First-principles data

LDA run on YAu2Zn3 (P6/mmm), on the lattice of YNi2Zn3 finished: average DOS within approximately ±0.2 eV of the Fermi level = 0.419 states/eV per atom
r²SCAN+rVV10 run on CrTiCN (#160), 7.5 GPa finished: average DOS within approximately ±0.2 eV of the Fermi level = 0.380 states/eV per atom, average Fermi velocity = 3.792 10⁵ m/s, near-EF spin polarization = 50.72 %, largest local magnetic moment (spin contribution) = 2.256 μ_B
LDA run on Ru4NiAu (#123) finished: average DOS within approximately ±0.2 eV of the Fermi level = 1.211 states/eV per atom, largest local magnetic moment (spin contribution) = 0.000 μ_B
r²SCAN+rVV10 run on YZrF6 (Fm-3m), +1.5% uniaxial strain along [110] finished: average DOS within approximately ±0.2 eV of the Fermi level = 0.944 states/eV per atom, E_strained − E_unstrained = -0.309 meV/atom, uniaxial stress (+ tensile, − compressive) = -0.313 GPa
PBEsol run on Lu2RuP (#38) finished: average DOS within approximately ±0.2 eV of the Fermi level = 0.500 states/eV per atom, average Fermi velocity = 3.591 10⁵ m/s, Voigt–Reuss–Hill shear modulus = 51.51 GPa, Young's modulus E in the Hill approximation = 134.4 GPa, ħω_p (directional average) = 3.186 eV, ⟨ρλ⟩ (orientational average) = 21.26 10⁻¹⁶ Ω m²
r2SCAN run on Sc2HfIr2 (#164), uniaxial strain ∥ [11-20]: +0.75% finished: average DOS within approximately ±0.2 eV of the Fermi level = 0.555 states/eV per atom, E_strained − E_unstrained = 0.501 meV/atom, uniaxial stress (+ tensile, − compressive) = 1.073 GPa
r2SCAN run on BaPtGaSn2 (#44) finished: average DOS within approximately ±0.2 eV of the Fermi level = 0.359 states/eV per atom
vdW-DF-C09 run on FeB (Cmcm) finished: average DOS within approximately ±0.2 eV of the Fermi level = 0.739 states/eV per atom, average Fermi velocity = 2.972 10⁵ m/s, near-EF spin polarization = -44.62 %, largest local magnetic moment (spin contribution) = 1.528 μ_B; vs experiment: FeB (Pnma): ordered moment = 1.1 μB (for Fe, 4 K, magnetisation)
PBEsol run on BaAl (Pm-3m) finished: average DOS within approximately ±0.2 eV of the Fermi level = 0.922 states/eV per atom, average Fermi velocity = 4.316 10⁵ m/s
LAK run on VCo (#221), with the lattice vectors of VRu finished: average DOS within approximately ±0.2 eV of the Fermi level = 0.340 states/eV per atom, average Fermi velocity = 2.563 10⁵ m/s, near-EF spin polarization = 85.24 %, largest local magnetic moment (spin contribution) = 1.874 μ_B
HSE12s+SOC run on Zr3TaCN3 (#38) (remark: doubtful: the k-mesh, or the interpolation on it, may be too coarse) finished: average DOS within approximately ±0.2 eV of the Fermi level = 0.239 states/eV per atom
LDA run on Si7C (#38), -2% equibiaxial strain in (010) finished: average DOS within approximately ±0.2 eV of the Fermi level = 0.136 states/eV per atom
r2SCAN run on MgScTiCSn (#47) finished: average DOS within approximately ±0.2 eV of the Fermi level = 0.552 states/eV per atom
LDA run on Ti2GaAl3 (#65) finished: average DOS within approximately ±0.2 eV of the Fermi level = 0.424 states/eV per atom
HSE06 run on Ga4BP4Sb (#160), 12 GPa finished: average DOS within approximately ±0.2 eV of the Fermi level = 0.089 states/eV per atom
HSE06 run on TiNb6Ga (Amm2) finished: average DOS within approximately ±0.2 eV of the Fermi level = 0.886 states/eV per atom
r2SCAN run on LaZn2Al2 (I4/mmm) finished: average DOS within approximately ±0.2 eV of the Fermi level = 0.286 states/eV per atom
HSE06 run on TaNi (#129), +0.75% equibiaxial strain in (001) finished: average DOS within approximately ±0.2 eV of the Fermi level = 0.414 states/eV per atom, average Fermi velocity = 5.617 10⁵ m/s, E_strained − E_unstrained = 1.691 meV/atom, avg. in-plane stress (+ = tension) = 2.652 GPa
SCAN run on HfNi2Si2 (#139), 10 GPa finished: average DOS within approximately ±0.2 eV of the Fermi level = 0.504 states/eV per atom
LDA run on NbRhCu4 (F-43m), at 6 GPa finished: average DOS within approximately ±0.2 eV of the Fermi level = 0.306 states/eV per atom
HSE03 run on NbMoGe4 (C2/m) finished: average DOS within approximately ±0.2 eV of the Fermi level = 0.263 states/eV per atom
HSE06 run on Mg5Cu (P-62m) finished: average DOS within approximately ±0.2 eV of the Fermi level = 0.257 states/eV per atom
r²SCAN+rVV10 run on ZrPtGe (#186) finished: average DOS within approximately ±0.2 eV of the Fermi level = 0.235 states/eV per atom
r2SCAN run on AlYPd2 (P4/mmm) (remark: doubtful) finished: average DOS within approximately ±0.2 eV of the Fermi level = 0.454 states/eV per atom, average Fermi velocity = 5.862 10⁵ m/s
MS2 run on La2PtAl3 (#166) finished: average DOS within approximately ±0.2 eV of the Fermi level = 0.520 states/eV per atom
LDA run on SrRhAl4Si2 (#123) finished: average DOS within approximately ±0.2 eV of the Fermi level = 0.226 states/eV per atom
HSE06 run on Y2CuGa (#225) finished: average DOS within approximately ±0.2 eV of the Fermi level = 0.489 states/eV per atom, average Fermi velocity = 3.944 10⁵ m/s
HSE06 run on IrRhCdIn (#216) finished: average DOS within approximately ±0.2 eV of the Fermi level = 0.261 states/eV per atom, average Fermi velocity = 9.097 10⁵ m/s, Voigt–Reuss–Hill shear modulus = 77.29 GPa, Young's modulus E in the Hill approximation = 202.6 GPa, elastic stiffness c11 = 243.1 GPa, elastic stiffness c12 = 145.8 GPa
PBEsol run on YAgAu2 (#139) finished: average DOS within approximately ±0.2 eV of the Fermi level = 0.488 states/eV per atom, average Fermi velocity = 7.478 10⁵ m/s, Voigt–Reuss–Hill shear modulus = 17.00 GPa, Young's modulus E in the Hill approximation = 48.50 GPa, ħω_p (directional average) = 6.553 eV, ⟨ρλ⟩ (orientational average) = 9.582 10⁻¹⁶ Ω m²
r²SCAN+SOC run on ScCu2Sn3 (#191) finished: average DOS within approximately ±0.2 eV of the Fermi level = 0.612 states/eV per atom
GFN1-xTB (tight binding) run on Ge8SiC (Imm2), -3.6% biaxial strain in the (001) plane, other dimensions held finished: average DOS within approximately ±0.2 eV of the Fermi level = 0.086 states/eV per atom, E_strained − E_unstrained = 37.13 meV/atom, avg. in-plane stress (+ = tension) = -8.183 GPa
r2SCAN run on scandium monotelluride (#194), +1.6% equibiaxial strain in (0001) finished: average DOS within approximately ±0.2 eV of the Fermi level = 0.605 states/eV per atom, E_strained − E_unstrained = 3.481 meV/atom, avg. in-plane stress (+ = tension) = 1.379 GPa